Simulation summary

## Ba1 Pb3 Pd1 [I4mm]
vdW-DF-C09 results
remark: doubtful
density of electronic states g(E) within roughly 0.2 eV on either side of the Fermi level: 0.368 states/eV per atom

## Pb1 Pu1 [Cmmm]
GGA-PBEsol results
bulk modulus B_0: 64 GPa

## Ta5Rh [C2/m]
GGA-PBEsol results
density of electronic states g(E) within roughly 0.2 eV on either side of the Fermi level: 0.574 states/eV per atom

## PtCoPb2O6 [R-3]
r²SCAN results
net magnetization: 0.33 μB/atom

## In2AlSb3 [Cmcm]
DFT-LDA results
density of electronic states g(E) within roughly 0.4 eV on either side of the Fermi level: 0.431 states/eV per atom

## Al1 Co3 Cu1 Ti1 [Amm2]
SOGGA results
V/N: 11.6 Å^3/atom

## Cd1 N2 Zr1 [I41/amd]
DFT-LDA results
harmonic mean of the directional hole effective masses: 0.577 m0

## Cu5 In2 [Cccm]
HSE results
theoretical VBM–CBM gap: 0.00 eV

## Cu1 Sr5 [P4/mmm]
r2SCAN+D3(BJ)-ATM results
E_form: 0.06 eV atom⁻¹

## Au2 U1 [P6/mmm]
HISS results
remark: not the ground state; doubtful: it relaxed to a cell whose proportions differ from the given one's by over 8%
density of electronic states g(E) within roughly 0.2 eV on either side of the Fermi level: 0.410 states/eV per atom
spin polarization around the Fermi energy: 8.68 %
maximum site-projected spin moment: 2.143 μB
measured: ordered moment = 1 μB (for U, 2 K, magnetometry and neutron diffraction)

## C5H5NO3S [P21/c], at 1.5 GPa
HSE06+D3 results
maximum first-shell O–neighbour separation r_max: 1.452 Å
relative change in volume ΔV/V_0: -6.339 %

## ullmannite-type IrBiS, -1.2% uniaxial strain along [001]
r²SCAN results
V/N: 19.6 Å^3/atom

## Cs2 F6 Sn1 [Fm-3m], on the lattice of Cs2GeF6
HSE06@PBE results
theoretical minimum direct energy gap: 8.123 eV

## davemaoite (CaSiO3) [Pm-3m], -1.5% uniaxial strain along [001]
WC results
m_e*: 0.39 m0

## hcp Al [P63/mmc], at 5 GPa
DFT-LDA results
density of electronic states g(E) within roughly 0.2 eV on either side of the Fermi level: 0.406 states/eV per atom
average v_F: 14.53 10⁵ m/s

## O3 Sr1 [P-421m]
B1WC results
theoretical minimum direct energy gap: 4.376 eV

## Ge1 Mn2 W1 [P4/mmm], +2.25% biaxial strain in the (001) plane, other dimensions held
r²SCAN results
mean NN distance: 2.574 Å
d_min(Mn–first shell): 2.571 Å
maximum first-shell Mn–neighbour separation r_max: 3.043 Å

## H1 S1 Sc1 Se1 [Cmc21], +2% biaxial strain in the (010) plane
r2SCAN+D3(BJ) results
V/N: 22.0 Å^3/atom

## Mn4FeGe [Cmmm]
GGA-PBEsol results
remark: doubtful
density of electronic states g(E) within roughly 0.2 eV on either side of the Fermi level: 0.992 states/eV per atom
spin polarization around the Fermi energy: -9.09 %
maximum site-projected spin moment: 2.241 μB

## Mn3 Nb1 Pd12 [P4/mmm]
r²SCAN results
density of electronic states g(E) within roughly 0.4 eV on either side of the Fermi level: 0.626 states/eV per atom
spin polarization around the Fermi energy: -9.21 %
maximum site-projected spin moment: 4.182 μB

## C18H14O2Se2 [P-1], +3% biaxial strain in the (001) plane, other dimensions held
r2SCAN+D3(BJ) results
remark: doubtful
m_e*: 1.10 m0

## In1 Pd4 Sc2 Zn1 [R-3m], +0.75% biaxial strain in the (11-20) plane
r²SCAN results
density of electronic states g(E) within roughly 0.2 eV on either side of the Fermi level: 0.510 states/eV per atom
energy difference ΔE with respect to the unstrained lattice: 1.115 meV per atom
mean in-plane stress σ_∥ (positive = tensile): 1.451 GPa

## inverse Heusler Mn2CoGe
r2SCAN-L results
remark: doubtful
net magnetization: 0.75 μB/atom
measured: saturation moment per atom = 0.7475 μB (polycrystal, 5 K, SQUID)

## Cu7 Ti1 [P-6m2]
PBEsol+DMFT results
highest long-lived on-site d-electron moment in the paramagnetic (PM) phase: 0.494 μB
maximum instantaneous local moment of a d shell: 1.721 μB
quasiparticle mass renormalization: 1.282